DFT results

According to WC, Sn2SiGeC4 in P-4m2 (2 + 2 superlattice) has a V/N of 13 Å³/atom.

According to PET-OMat-S (machine-learned potential), cubic cobalt in Fm-3m has a V/N of 11 Å³/atom. In the lab, it shows a volume of 11.17 Å³/atom (diffraction).

At the EAM (force field) level, cubic gold in Fm-3m shows a V/N of 17 Å³/atom. Measurements on it find a volume of 16.88 Å³/atom (293 K, diffraction).

At the PET-OMat-S (machine-learned potential) level, tetragonal Rb2SnCdI6 in P4/m shows a V/N of 45 Å³/atom.

At the PET-OMat-S (machine-learned potential) level, SrCaFe2O4 in P4/mmm (1 + 1 superlattice) shows a V/N of 14 Å³/atom.

At the DFT (PBE) level, trigonal Cd2PCl in P3m1 shows a V/N of 30 Å³/atom.

At the DFT (PBE) level, TiN in P63/mmc shows a V/N of 10 Å³/atom. As measured, TiN (Fm-3m) has a volume of 9.49 Å³/atom (diffraction).

According to PET-OMAD-S (machine-learned potential), orthorhombic InGaPAs in Pmm2 (periodic 1/1 multilayer) has a V/N of 24 Å³/atom.

According to SevenNet-0+D3(BJ) (machine-learned potential), monoclinic CaMgCd2Cl8 in P2_1/m (periodic 2/2 multilayer) has a V/N of 25 Å³/atom.

At the DFT (PBEsol) level, tetragonal TiHfCN in P4/mmm shows a V/N of 11 Å³/atom.

At the PET-MAD-S 1.6+D3(BJ) (machine-learned potential) level, tetragonal ordered SrSe0.5S0.5 in P4/nmm (periodic 4/4 multilayer) shows a V/N of 29 Å³/atom.

At the PW91 level, Al in Fm-3m shows a V/N of 17 Å³/atom. Experiment gives Al (Fm-3m) a volume of 16.41 Å³/atom (diffraction).

According to AM05, trigonal MnNiSTe in P3m1 has a V/N of 16 Å³/atom.

According to CHGNet 0.3.0 (machine-learned potential), tetragonal ordered CdTe0.5Se0.5 in P4/mmm (periodic 3/3 multilayer) (remark: doubtful: it relaxed to a cell whose proportions differ from the given one's by over 8%) has a V/N of 29 Å³/atom.

At the DFT (r2SCAN) level, Cs2Se in Fm-3m shows a V/N of 50 Å³/atom.

According to DFT (PBE), cubic aluminium phosphide has a V/N of 21 Å³/atom.

At the DFT (PBEsol) level, ScAlN2 in C2/m shows a V/N of 10 Å³/atom.

According to DFT (PBEsol), hexagonal CdB in P6_3/mmc has a V/N of 15 Å³/atom.

At the PET-MAD-S 1.6 (machine-learned potential) level, orthorhombic LaPd2GaSb in Pma2 (periodic 2/2 multilayer) shows a V/N of 21 Å³/atom.

According to MACE-MPA-0 (machine-learned potential), orthorhombic FeCoB2 in Pmn2_1 has a V/N of 8 Å³/atom.

According to SevenNet-0 (machine-learned potential), LaScAg2O4 in P2/c (2 + 2 superlattice) has a V/N of 17 Å³/atom.

According to LAK, orthorhombic TiPtSi2 in Pmn2_1 has a V/N of 16 Å³/atom.

At the PBE+D3(BJ) level, Sn2Ge2S4Se3Te in P3m1 (4 + 4 superlattice) shows a V/N of 23 Å³/atom.

At the PET-OMat-S (machine-learned potential) level, orthorhombic HfZrNb2N4 in Pmc2_1 (periodic 2/2 multilayer) shows a V/N of 11 Å³/atom.

According to DFT (PBEsol), hexagonal Ni2MnFe in P-6m2 (periodic 1/1 multilayer) has a V/N of 10 Å³/atom.

At the rev-vdW-DF2 level, orthorhombic CdZnSeTe in Pmm2 shows a V/N of 29 Å³/atom.

According to WC, trigonal InGaNAs in P3m1 has a V/N of 19 Å³/atom.

At the SevenNet-0+D3(BJ) (machine-learned potential) level, trigonal ordered Al0.5Ga0.5As in P3m1 (periodic 1/1 multilayer) shows a V/N of 23 Å³/atom.

According to MACE-MPA-0 (machine-learned potential), orthorhombic AgCu2Sn in Pmm2 has a V/N of 16 Å³/atom.

At the PET-OMat-S (machine-learned potential) level, hexagonal MnNiGe shows a V/N of 13 Å³/atom.

According to DFT (PBEsol), MoN in P63/mmc has a V/N of 10 Å³/atom. Measurements on MoN (P63mc) find a volume of 10.01 Å³/atom (diffraction).

According to PW91, orthorhombic Mg2CdAsP in Pmm2 (periodic 1/1 multilayer) has a V/N of 21 Å³/atom.